Computed values

Sr2CdGe3P6O24 (space group Cm, #8)
functional: r2SCANh
energy of formation: -2.42 eV/atom

Pt9MnK2Si5 (space group C2, #5)
functional: DFT-r2SCAN
energy of formation: -0.67 eV/atom

In2CdSe3S (space group R-3m, #166)
functional: r2SCAN+rVV10
energy of formation: -0.73 eV/atom

Ga5V2 (space group P4/mbm, #127)
functional: r2SCAN+rVV10
energy of formation: -0.32 eV/atom
lab value: formation enthalpy -116 kJ/mol (powder, 298 K, direct synthesis calorimetry)

Co6TiGe6 (space group P6/mmm, #191)
functional: DFT-r2SCAN
energy of formation: -0.14 eV/atom

PbTlSc4B6 (space group P3m1, #156)
functional: DFT-r2SCAN
energy of formation: -0.68 eV/atom

zinc orthostannate (Zn2SnO4) (space group R-3, #148)
functional: DFT-HSE06
energy of formation: -1.48 eV/atom

LiCo6Ni4 (space group P-3m1)
functional: DFT-r2SCAN
energy of formation: 0.02 eV/atom

Ga9Ti8Li2Na (space group P4/nmm, #129)
functional: r2SCAN+rVV10
energy of formation: -0.46 eV/atom

Sn2ScYBaSe (space group Pmmn, #59), no spin
functional: r2SCAN+rVV10
energy of formation: -1.25 eV/atom

BaBiO3 (space group P-1)
functional: DFT-r2SCAN
energy of formation: -1.95 eV/atom

Hf2Sc6N7 (space group Fm-3m, #225)
functional: DFT-r2SCAN
energy of formation: -2.02 eV/atom

ordered Mg0.25Cd0.75Te (space group R3m, #160)
functional: DFT-r2SCAN
energy of formation: -0.69 eV/atom

lithium chromium titanate (LiCrTiO4) (space group P4122, #91)
functional: r2SCAN+U
energy of formation: -2.80 eV/atom

Mn4GeP (space group Pnma)
functional: DFT-r2SCAN
energy of formation: -0.38 eV/atom

CsHf6Zr3N12 (space group P31m)
functional: DFT-PBEsol
energy of formation: -1.61 eV/atom

GeB4O7 (space group P-1, #2)
functional: DFT-r2SCAN
energy of formation: -2.29 eV/atom

TaVNi (space group Cmcm)
functional: DFT-r2SCAN
energy of formation: -0.20 eV/atom

Al3Pt (space group Cmcm, #63)
functional: DFT-r2SCAN
energy of formation: -0.72 eV/atom

HgWV (space group P4/nmm, #129)
functional: DFT-r2SCAN
energy of formation: 0.13 eV/atom

ordered MgTe0.5Se0.5 (space group I-42d, #122)
functional: r2SCAN+rVV10
energy of formation: -1.23 eV/atom

RbBa3NbO6 (space group R-3c)
functional: DFT-r2SCAN
energy of formation: -2.83 eV/atom

SnPtTe (space group Pca21, #29)
functional: r2SCAN+rVV10
energy of formation: -0.58 eV/atom

vanadium pentoxide (V2O5) (space group C2/m, #12)
functional: DFT-r2SCAN
energy of formation: -2.46 eV/atom
lab value: V2O5 (Pmmn): formation enthalpy -373 kcal/mol (298 K)

ordered Hf0.5Zr0.5O2 (space group P21/c, #14)
functional: DFT-r2SCAN
energy of formation: -3.76 eV/atom

ordered In0.5Al0.5P (space group P-4m2, #115)
functional: r2SCAN+rVV10
energy of formation: -0.53 eV/atom

V2TiC2 (space group P-3m1, #164)
functional: DFT-r2SCAN
energy of formation: -0.67 eV/atom

Fe21Mn2B6 (space group Fm-3m, #225)
functional: DFT-r2SCAN
energy of formation: -0.11 eV/atom

ordered Mg0.5Cd0.5SiP2 (space group Pc, #7)
functional: r2SCAN+rVV10
energy of formation: -0.40 eV/atom

Lu12AuTa3O28 (space group P2, #3)
functional: r2SCANh
energy of formation: -3.35 eV/atom

TcSi23O44(BO3) (space group P1)
functional: DFT-r2SCAN
energy of formation: -2.87 eV/atom

Nb12N13 (space group C2/m, #12)
functional: DFT-r2SCAN
energy of formation: -1.32 eV/atom